DFT results

PBE+D3(BJ) gives ordered ZnSe0.5S0.5 (P3m1, #156) (superlattice, 2/2 stacking) a mean atomic volume of 21 Å3/atom. DFT-PBE gives ordered Sn0.5Ge0.5S (Cm, #8) a mean atomic volume of 23 Å3/atom. DFT-PBEsol gives Co1 Si1 Ti1 (Pnma, #62) a mean atomic volume of 13 Å3/atom. Experiment gives Si (Fd-3m) a volume of 20.02 Å³/atom (diffraction). DFT-PBEsol predicts that Si (elemental silicon) has a mean atomic volume of 20 Å3/atom. PET-OMat-S (machine-learned potential) predicts that ordered TiSe0.5S0.5 (Pmc2_1, #26) (superlattice, 1/1 stacking) has a mean atomic volume of 16 Å3/atom. rev-vdW-DF2 gives ordered SnSe0.5S0.5 (P2_1/c, #14) (superlattice, 2/2 stacking) a mean atomic volume of 26 Å3/atom. PET-OMAD-S (machine-learned potential) gives Cl6 Cs2 In1 Tl1 (Fm-3m, #225) (superlattice, 1/1 stacking) a mean atomic volume of 33 Å3/atom. DFT-PBEsol predicts that Mg1 N4 Si2 Sn1 (Cm, #8) has a mean atomic volume of 12 Å3/atom. MACE-MPA-0 (machine-learned potential) predicts that As1 Cd2 Eu1 Sb1 (P3m1, #156) (superlattice, 1/1 stacking) has a mean atomic volume of 28 Å3/atom. SevenNet-l3i5 (machine-learned potential) predicts that K2 Nb1 O6 Ta1 (R3m, #160) has a mean atomic volume of 13 Å3/atom. PET-OMat-S (machine-learned potential) predicts that Cr1 Fe1 N2 (P3m1, #156) has a mean atomic volume of 10 Å3/atom. In the lab, CsPbF3 (Pm-3m) shows a volume of 22.12 Å³/atom (diffraction). SevenNet-l3i5 (machine-learned potential) gives cubic caesium lead fluoride (Pm-3m, #221) a mean atomic volume of 24 Å3/atom. PET-MAD-S 1.6 (machine-learned potential) predicts that Pb1 S1 Sn1 Te1 (R3m, #160) has a mean atomic volume of 30 Å3/atom. Measurements on Mo (Im-3m) find a volume of 15.57 Å³/atom (diffraction). DFT-PBE gives Mo (molybdenum) a mean atomic volume of 16 Å3/atom. PET-MAD-S 1.6 (machine-learned potential) gives K2 Pt1 S1 Se1 (Pmmn, #59) (superlattice, 2/2 stacking) a mean atomic volume of 26 Å3/atom. As measured, Ni1 Ta2 (I4/mcm) has a volume of 15.55 Å³/atom (diffraction). EAM (force field) gives Ni1 Ta2 (Fm-3m, #225) a mean atomic volume of 17 Å3/atom. As measured, Nb3Sn (Pm-3n) has a volume of 18.64 Å³/atom (diffraction). DFT (r2SCAN) gives A15 niobium-three-tin (Pm-3n, #223) a mean atomic volume of 19 Å3/atom. As measured, AlPO4 (P3121) has a volume of 12.86 Å³/atom (diffraction). MACE-MPA-0 (machine-learned potential) predicts that low-cristobalite AlPO4 (C2221) has a mean atomic volume of 16 Å3/atom. In experiments on HfZn2 (Fd-3m), the volume is 16.34 Å³/atom (diffraction). PET-OMat-S (machine-learned potential) gives C15 HfZn2 (Fd-3m, #227) a mean atomic volume of 17 Å3/atom. PET-OMAD-S+D3(BJ) (machine-learned potential) predicts that ordered Ga0.5Al0.5N (P3m1, #156) has a mean atomic volume of 11 Å3/atom. In the lab, Pd (Fm-3m) shows a volume of 14.71 Å³/atom (diffraction). DFT (LDA) predicts that Pd (palladium) has a mean atomic volume of 14 Å3/atom. DFT-PBE predicts that ordered AlAs0.5P0.5 (P3m1, #156) (superlattice, 1/1 stacking) has a mean atomic volume of 22 Å3/atom. PET-MAD-S 1.6 (machine-learned potential) gives C1 W1 Zr1 (P3m1, #156) a mean atomic volume of 14 Å3/atom. PET-OMat-S (machine-learned potential) gives RuOs (P-6m2) (3 + 3 superlattice) a mean atomic volume of 14 Å3/atom.